{"formula": "Sr2Cu4GeAs3", "sg": "C222", "case": "La dopant on a Sr site, 1 of 6 replaced", "xc": "r2SCAN", "substitution energy E_sub [eV]": -0.9}
{"formula": "GdCuO2", "sg": "P63/mmc", "xc": "HSE06", "calculated width of the largest electronic gap close to E_F [eV]": 3.835, "calculated HOMO-LUMO energy gap ΔE_HL [eV]": 3.835, "highest spin magnetic moment among all atomic sites [μ_B]": 6.837}
{"formula": "NiAs-type NbS(10-10) surface", "case": "11.3 Å thick", "xc": "HSE06", "density of states N(E) averaged over approximately E_F ± 0.2 eV [states/eV per atom]": 0.431}
{"formula": "FrCdP(100) surface", "sg": "P4/nmm", "case": "6.7 Å thick", "xc": "HSE06", "electron affinity (EA) [eV]": 2.6}
{"formula": "Ga5AlP3As3", "sg": "P3m1", "case": "Sn dopant on a Ga site (site 1 of 5), 1 of 15 replaced", "xc": "AM05", "remark": "doubtful: it includes the strain energy of another functional's geometry", "substitution energy E_sub [eV]": 1.5}
{"formula": "Fe2PVO7", "case": "(010)-oriented slab, ~8 Å slab cut parallel to {11-20} of the hexagonal parent structure, with Se occupying the outermost O sites", "xc": "HSE06", "electron affinity (EA) [eV]": 5.0}
{"formula": "Zr2TiSiO8", "sg": "Pm", "xc": "r2SCAN", "average volume per atom [Å^3/atom]": 12}
{"formula": "Heusler NbCo2Al", "xc": "LAK", "density of states N(E) averaged over approximately E_F ± 0.4 eV [states/eV per atom]": 0.352, "spin polarisation in the vicinity of the Fermi level [%]": 28.46, "highest spin magnetic moment among all atomic sites [μ_B]": 1.376, "experiment": "ordered moment = 0.67 μB (for Co)"}
{"formula": "ε-FeSi-type NiSi", "case": "Rh dopant on a Ni site, 1 of 16 replaced", "xc": "LDA", "density of states N(E) averaged over approximately E_F ± 0.4 eV [states/eV per atom]": 0.349}
{"formula": "CrSi", "sg": "P4/nmm", "case": "(101) surface, 10.3 Å film", "xc": "SCAN+rVV10", "density of states N(E) averaged over approximately E_F ± 0.2 eV [states/eV per atom]": 0.393}
{"formula": "Sc4Ir2Au", "sg": "R-3m", "case": "Mg dopant on a Sc site (11-fold site), 1 of 16 replaced", "xc": "r2SCAN", "density of states N(E) averaged over approximately E_F ± 0.4 eV [states/eV per atom]": 0.532}
{"formula": "InTe", "sg": "Fm-3m", "case": "Al substituting for In, 1 in 16", "xc": "HSE06", "density of states N(E) averaged over approximately E_F ± 0.4 eV [states/eV per atom]": 0.393}
{"formula": "LaPtGa2Al(100) surface", "sg": "Imm2", "case": "17.0 Å thick", "xc": "BEEF-vdW", "workfunction [eV]": 4.2}
{"formula": "Ag6Cu", "sg": "R-3m", "xc": "r2SCAN", "a-axis lattice constant [angstrom]": 2.878, "unit-cell parameter c [angstrom]": 48.36, "theoretical density [g/cm³]": 10.21, "average nearest-neighbor distance [angstrom]": 2.794, "minimum atomic pair distance r_min [angstrom]": 2.681}
{"formula": "NbTi3Si3Ge", "sg": "Pm", "case": "neutral Si vacancy (site 2 of 3), 32-atom cell", "xc": "HSE06", "density of states N(E) averaged over approximately E_F ± 0.4 eV [states/eV per atom]": 0.468}
{"formula": "Na(111) surface", "sg": "Im-3m", "case": "19.3 Å thick", "xc": "r2SCAN+D3(BJ)", "remark": "doubtful: it includes the strain energy of another functional's geometry", "specific surface energy [J/m²]": 0.3, "experiment": "Na (Im-3m): mean surface energy = 0.28 J/m²"}